UCo<sub>2</sub>Si<sub>2</sub> (space group Fmmm) by PBEsol -> maximum distance from Si to its first-shell neighbors 2.342 Å
TeI<sub>4</sub> (tellurium tetraiodide) (space group I4<sub>1</sub>/amd), (001)-plane biaxial strain: +2.4% by r2SCAN+D3(BJ) -> orientationally averaged effective hole mass (harmonic average) 1.219 m₀, energy relative to the unstrained structure 2.479 meV atom⁻¹, mean biaxial stress (tension positive) 0.362 GPa
NaCuSe (space group Cmme), (001)-plane biaxial strain: +1% by AM05 -> cell volume per atom 25.0 Å3/atom [experiment: unstrained NaCuSe (P4/nmm): volume = 19.11 Å³/atom (diffraction)]
FeCoAl (space group I4mm) by BEEF-vdW -> cell volume per atom 12.0 Å3/atom
NbMoAl<sub>6</sub> (space group P4/mmm) by rVV10 -> cell volume per atom 15.6 Å3/atom
FeAlPb (space group I4mm) by SCAN -> DOS within ~0.2 eV of E<sub>F</sub> 0.540 states/eV per atom, mean carrier speed at the Fermi energy 5.109 10⁵ m/s, spin polarization around the Fermi energy -40.37 %, largest on-site spin moment 2.611 μ_B
NiAs-type titanium monotelluride by PBEsol -> DOS within ~0.2 eV of E<sub>F</sub> 0.633 states/eV per atom, mean carrier speed at the Fermi energy 2.100 10⁵ m/s
HgScAu (space group P-62m) by HSE06 -> DOS within ~0.2 eV of E<sub>F</sub> 0.550 states/eV per atom
Ge4SSe2Te (space group R3m) by LDA (remark: doubtful: it relaxed to a cell whose proportions differ from the given one's by over 8%) -> cell volume per atom 21.8 Å3/atom
Li<sub>2</sub>InICl<sub>2</sub> (space group I-42m) by HSE06 -> cell volume per atom 27.2 Å3/atom
La<sub>2</sub>Pd<sub>4</sub>GeSb<sub>3</sub> (space group P-4m2) by HSE06 (remark: doubtful) -> DOS within ~0.2 eV of E<sub>F</sub> 0.308 states/eV per atom
FeNi<sub>2</sub>Ga (space group P4/mmm) by r2SCAN (remark: doubtful) -> orbital part of the moment on the most strongly magnetic element 0.046 μ_B
Ti5Cd2 (space group C2/m) by PET-OMat-S (machine-learned potential) -> bulk modulus K 94 GPa
Co2Pt2Ni7 (space group C2/m) by PBEsol+DMFT -> largest screened d-shell local moment in the paramagnetic phase 1.265 μ_B, max. instantaneous d moment 1.760 μ_B, quasi-particle mass in units of the bare band mass 2.505
BaAlCuS<sub>3</sub> (space group Cmcm) by PBEsol -> enthalpy of formation -1.22 eV per atom
LaCoGe<sub>3</sub> (space group I4mm) by MS-B86bl -> enthalpy of formation -0.67 eV per atom
MnFe<sub>2</sub>MgN (space group P4/mmm), (001)-plane biaxial strain: -1% by HSE06 -> DOS within ~0.2 eV of E<sub>F</sub> 0.214 states/eV per atom, spin polarization around the Fermi energy -72.33 %, largest on-site spin moment 3.136 μ_B
LiYbCu<sub>2</sub>P<sub>2</sub> (space group P-3m1) by PET-OMat-S (machine-learned potential) -> enthalpy of formation -0.80 eV per atom
W<sub>4</sub>Ir<sub>2</sub>PtAg (space group Pmm2), (001)-plane biaxial strain: +0.5% by r2SCAN -> cell volume per atom 15.4 Å3/atom
CuTa<sub>2</sub>O<sub>6</sub> (copper(II) tantalate) (space group Cmmm) by HSE06 -> calculated band gap 2.91 eV [experiment: CuTa2O6 (phase not stated): band gap = 2.4 eV (approximate)]
LaY2Sc3O9 (space group Cm) by MACE-MPA-0 (machine-learned potential) -> cell volume per atom 13.2 Å3/atom
Zn<sub>4</sub>BiSe<sub>2</sub>Cl (space group I4/mmm) by HSE06 -> calculated band gap 0.00 eV
Ga2Sc3N5 (space group C2/m), +3% biaxial strain in the (010) plane, other dimensions held by PET-OMat-S (machine-learned potential) -> energy relative to the unstrained structure 25.96 meV atom⁻¹, mean biaxial stress (tension positive) 11.60 GPa
C<sub>4</sub>H<sub>21</sub>NO<sub>6</sub> (space group P2<sub>1</sub>/m), at 0.5 GPa by TASK -> calculated lowest direct band-gap energy E<sub>dir</sub> 7.385 eV
CrPtNi<sub>6</sub> (space group P4/mmm) by PBEsol+DMFT -> largest screened d-shell local moment in the paramagnetic phase 1.820 μ_B, max. instantaneous d moment 2.691 μ_B, quasi-particle mass in units of the bare band mass 2.194
Ta2MoPd9 (space group P4/mmm), +1.2% biaxial strain in the (001) plane by PBEsol -> DOS within ~0.4 eV of E<sub>F</sub> 0.890 states/eV per atom, spin polarization around the Fermi energy 28.57 %, largest on-site spin moment 2.217 μ_B, energy relative to the unstrained structure 3.460 meV atom⁻¹, mean biaxial stress (tension positive) 3.092 GPa
TiMoCo<sub>8</sub>Al<sub>2</sub> (space group P3m1) by PBEsol -> enthalpy of formation -0.21 eV per atom
W<sub>3</sub>MoO<sub>12</sub> (space group I4mm), at 6 GPa by CHGNet 0.3.0 (machine-learned potential) -> cell volume per atom 14.0 Å3/atom
Zr<sub>6</sub>Zn<sub>7</sub> (space group R-3m) by PBEsol -> DOS within ~0.4 eV of E<sub>F</sub> 0.887 states/eV per atom, G<sub>H</sub> 58.64 GPa, Young's modulus (Voigt–Reuss–Hill average) 149.9 GPa, C<sub>11</sub> 192.7 GPa, C<sub>12</sub> 75.36 GPa, C<sub>13</sub> 70.54 GPa
NbW<sub>5</sub> (space group C2/m) by HSE06 -> calculated band gap 0.00 eV
Fe<sub>3</sub>Sn (space group P6<sub>3</sub>/mmc), (10-10)-plane biaxial strain: -0.5% by PBEsol -> cell volume per atom 13.1 Å3/atom [experiment: unstrained Fe3Sn (P63/mmc): volume = 13.98 Å³/atom (diffraction)]
YGeTaO<sub>6</sub> (space group P312), (0001)-plane biaxial strain: -1% by mBJ -> median photon energy of the optical transitions 10.66 eV